According to WC, tetragonal ordered In0.5Al0.5Ag3 (space group #123) has a ΔE_f of -0.07 eV per atom.
According to r2SCAN meta-GGA, monoclinic MnAu6Ag2 (space group #12) has a unit-cell parameter a of 9.204 Å, a b-axis lattice constant of 4.051 Å, a unit cell dimension c of 8.755 Å, a mass per unit volume of 15.56 g cm⁻³, an average nearest-neighbour interatomic distance of 2.865 Å and an angle between the a and c axes of the conventional cell of 108.3 °.
At the r2SCAN meta-GGA level, triclinic Ba2OHI (space group #2) (P-1-type order, 43% pairs of dissimilar atoms) shows a ΔE_f of -2.07 eV per atom.
At the SevenNet-l3i5 (machine-learned potential) level, rhombohedral VTi5ZrN7 (space group #160) shows a frequency of the lowest Γ-point optical mode (negative values denote imaginary frequencies) of 82.10 cm-1.
According to GGA-PBEsol, tetragonal Sn4PbSe5 (space group #87) (under uniaxial strain of +2.4% in the [100] direction) has a cell volume per atom of 27.2 Å^3/atom.
At the rVV10 level, C10H8N6 (space group P21/c) shows an electron effective mass m* of 3.24 mₑ.
According to r2SCAN meta-GGA, rhombohedral La2YAlO6 (space group #148) has a unit-cell parameter a of 5.755 Å, a unit cell dimension c of 13.64 Å, a mass per unit volume of 6.236 g cm⁻³ and an average nearest-neighbour interatomic distance of 2.050 Å.
At the PET-MAD-S 1.6 (machine-learned potential) level, tetragonal Rb2SiH5F (space group #107) shows a cell volume per atom of 15.4 Å^3/atom.
According to HSE06+D3(BJ), orthorhombic KHS (space group #25) has a calculated band gap of 3.96 eV.
At the GGA-PBEsol level, L12 Ni3Fe shows a Debye temperature from elastic constants of 524.3 K. Experiment gives Ni3Fe (phase not stated) a Debye temperature of 400 K (calorimetric, approximate value, specific heat).
According to WC, hexagonal SnTe (space group #194) (NiAs-type starting geometry) has a calculated band gap of 0.00 eV. Experiment gives SnTe (Fm-3m) a band gap of 0.2 eV.
At the HSE06 hybrid DFT level, higher manganese silicide Mn4Si7 (under uniaxial strain of +0.8% in the [001] direction) shows a calculated band gap of 1.46 eV. In experiments on unstrained Mn4Si7 (P-4c2), the band gap is 0.6 eV (from intrinsic conduction above 500 C, compositions MnSi1.73 to MnSi1.75).